First-principles data

* Sn2AlAg8 [P-1, #2]: DFT (r2SCAN) bulk modulus B0 90 GPa
* CuPd5Y6 [Cmmm, #65]: DFT (r2SCAN) bulk modulus B0 92 GPa
* Sc2Ru3Zn [R-3m]: DFT (r2SCAN) bulk modulus B0 164 GPa
* Mn4P6N12S [I-43m, #217]: DFT (r2SCAN) bulk modulus B0 153 GPa
* GaZnRh2Sc4 [R-3m, #166]: DFT (r2SCAN) bulk modulus B0 115 GPa
* WRh [P4/mmm]: DFT (r2SCAN) bulk modulus B0 318 GPa
* AlZn3Pt2 [Fd-3m, #227]: DFT (r2SCAN) bulk modulus B0 141 GPa
* Zn2Mg5Ba [Immm, #71]: DFT (r2SCAN) bulk modulus B0 36 GPa
* lanthanum hexaboride [Pm-3m, #221]: DFT (r2SCAN) bulk modulus B0 181 GPa; vs experimental value: bulk modulus 173 GPa (CaB6 type)
* HgCa2O2Cl2 [C2/m, #12]: DFT (r2SCAN) bulk modulus B0 49 GPa
* CrMoY2Si2C [Cm, #8]: DFT (r2SCAN) bulk modulus B0 125 GPa
* Co3GdB2 [P6/mmm, #191]: DFT (r2SCAN) bulk modulus B0 203 GPa
* GaZn2RuBa [P4/mmm, #123]: DFT (r2SCAN) bulk modulus B0 74 GPa
* C15H14N2O [P-1, #2]: r2SCAN+rVV10 bulk modulus B0 13 GPa
* Zn9Hf2La [R-3m, #166]: DFT (r2SCAN) bulk modulus B0 101 GPa
* PdNb2Hf2 [I4/mmm, #139]: DFT (r2SCAN) bulk modulus B0 155 GPa
* C20H20N6O8Zn [P-1, #2]: r2SCAN+rVV10 bulk modulus B0 30 GPa
* Co3FeY2Si4 [P-4m2, #115]: DFT (r2SCAN) bulk modulus B0 156 GPa
* Tb2O3 [C2/m]: DFT (r2SCAN) bulk modulus B0 157 GPa; vs experimental value: bulk modulus 133 GPa (powder, synchrotron XRD)
* Y5Ca [Cm, #8]: DFT (r2SCAN) bulk modulus B0 36 GPa
* Zn2AuBa2 [C2/m, #12]: DFT (r2SCAN) bulk modulus B0 29 GPa
* Heusler Fe2TiSn [Fm-3m]: DFT (r2SCAN) bulk modulus B0 132 GPa
* SnAgCa [P-6m2, #187]: DFT (r2SCAN) bulk modulus B0 52 GPa
* Ta3Al [Cmcm]: DFT (r2SCAN) bulk modulus B0 189 GPa
* NbLaSi3 [P63/mmc, #194]: DFT (r2SCAN) bulk modulus B0 120 GPa
* TiAg3F7 [R3m, #160]: DFT (r2SCAN) bulk modulus B0 70 GPa
* CuPd9Ta2 [P4/mmm, #123]: DFT (r2SCAN) bulk modulus B0 203 GPa
* Cu4Sc2YSi4 [Immm, #71]: DFT (r2SCAN) bulk modulus B0 123 GPa
* Ag5La6 [Immm, #71]: DFT (r2SCAN) bulk modulus B0 38 GPa
* Rb3GePSe7 [P-1, #2]: r2SCAN+rVV10 bulk modulus B0 16 GPa
* AlGa3Y3 [C2/m, #12]: DFT (r2SCAN) bulk modulus B0 76 GPa
* ZnMg2Sr5 [Pbam, #55]: DFT (r2SCAN) bulk modulus B0 18 GPa